AgCu<sub>3</sub>Ni<sub>2</sub>Sn<sub>2</sub> (R3m) by GGA-PBE => calculated bandgap 0.0 eV
zincblende scandium(III) nitride (F-43m) by GGA-PBEsol => volume per atom 14 Å^3/atom; vs measured: ScN (Fm-3m): volume = 11.39 Å³/atom (diffraction)
rhombohedral tetraaluminium tricarbide (R-3m), +1.5% biaxial strain in the (0001) plane by WC => volume per atom 12 Å^3/atom; vs measured: unstrained Al4C3 (R-3m): volume = 11.42 Å³/atom (diffraction)
K<sub>6</sub>NbSe<sub>8</sub>Ta (R3) by GGA-PBEsol => electron effective mass m* 1.09 m₀
C<sub>2</sub>CrHf<sub>3</sub>N<sub>2</sub> (P4mm), -1% biaxial strain in the (001) plane by GGA-PBE => strain perpendicular to the (001) plane 0.391 %
CrLi<sub>4</sub>MnO<sub>6</sub> (C2/c) by r²SCAN => maximum site-projected spin moment 2.890 Bohr magnetons
NbS<sub>5</sub>Se<sub>3</sub>Sn<sub>3</sub> (P3m1) by r2SCAN+D3(BJ) => mass per unit volume 5.131 g/cm3, nearest-neighbor distance averaged over all atoms 2.618 angstrom, a 3.571 angstrom, lattice constant c 24.80 angstrom, average distance from the Sn site to its 6 nearest neighbors 2.639 angstrom
GdFePt (Imma) by GGA-PBE => volume per atom 18 Å^3/atom
hexagonal trisodium antimonide, +2.4% biaxial strain in the (11-20) plane by GGA-PBEsol => lowest ω<sub>opt</sub>(Γ) (< 0 if imaginary) 41.81 1/cm
LiAlO2 (P3m1) by GGA-PBE (remark: without LO-TO splitting) => highest Γ-point phonon frequency 857 1/cm
Ta2NbC3 (C2/c) by GGA-PBEsol (remark: doubtful: it includes the strain energy of another functional's geometry) => ΔE relative to the Immm configuration 0.578 meV/atom
Al<sub>2</sub>LaO<sub>6</sub>Y (R32) by WC => formation energy from the elements -3.4 eV/atom
half-Heusler FeSbTa by r2SCAN+rVV10 => C<sub>44</sub> 84.00 GPa, Poisson's ratio (Voigt–Reuss–Hill average) 0.281, v<sub>L</sub> (polycrystal) 5.320 km s⁻¹, transverse elastic wave velocity in the polycrystal 2.938 km s⁻¹, Debye characteristic temperature from elastic data 377.8 K
rocksalt magnesium monoxide, +3% biaxial strain in the (111) plane by r²SCAN => calculated bandgap 5.0 eV; vs measured: unstrained MgO (Fm-3m): band gap = 7.83 eV
GaO<sub>3</sub>Sc (C2/m), +1.2% biaxial strain in the (010) plane by GGA-PBE => largest Ga–ligand distance in the first coordination shell 1.899 angstrom, strain perpendicular to the (010) plane -0.673 %
Al<sub>2</sub>GaInO<sub>6</sub> (Cm) by GGA-PBE => formation energy from the elements -2.3 eV/atom
zirconium(IV) oxide (Pca2<sub>1</sub>) by GGA-PBE (remark: doubtful: it includes the strain energy of another functional's geometry) => formation energy from the elements -3.4 eV/atom; vs measured: ZrO2 (α, monoclinic, P21/c): formation enthalpy = -263.04 kcal/mol (single crystal, 298.15 K)
Ag<sub>5</sub>CuSn<sub>2</sub> (Pmm2), +2.25% shear strain between [010] and [100] by GGA-PBE => average DOS within approximately ±0.2 eV of the Fermi level 0.289 states/eV per atom, E<sub>strained</sub> − E<sub>unstrained</sub> 0.776 meV/atom, shear stress τ 0.592 GPa
ordered In<sub>0.75</sub>Ga<sub>0.25</sub>As (P-43m) by GGA-PBE => a 6.081 angstrom, mass per unit volume 5.271 g/cm3, nearest-neighbor distance averaged over all atoms 2.581 angstrom
alpha-gallium mononitride, -2% biaxial strain in the (0001) plane by r²SCAN (remark: without LO-TO splitting) => highest Γ-point phonon frequency 715 1/cm; vs measured: unstrained GaN (P63mc): highest zone-centre phonon = 692 cm⁻¹ (300 K, inelastic x-ray scattering)
CaCu5-type LaNi5 (P6/mmm), -0.5% biaxial strain in the (0001) plane by r²SCAN => average DOS within approximately ±0.2 eV of the Fermi level 0.679 states/eV per atom, spin polarization ratio near the Fermi energy -55.81 %, maximum site-projected spin moment 0.422 Bohr magnetons
ordered W<sub>0.5</sub>Mo<sub>0.5</sub>S<sub>2</sub>, atomically thin sheet, +2% uniaxial strain in its plane, at right angles to a shortest lattice vector by HSE => valence band maximum below the vacuum level 6.2 eV
BiMnPtO5 (P-1) by PBE+U => net magnetization 0.4 μB/atom
NbO<sub>8</sub>TaY<sub>2</sub> (P2), at 4 GPa by HSE06@PBE => calculated minimum direct energy gap 5.829 eV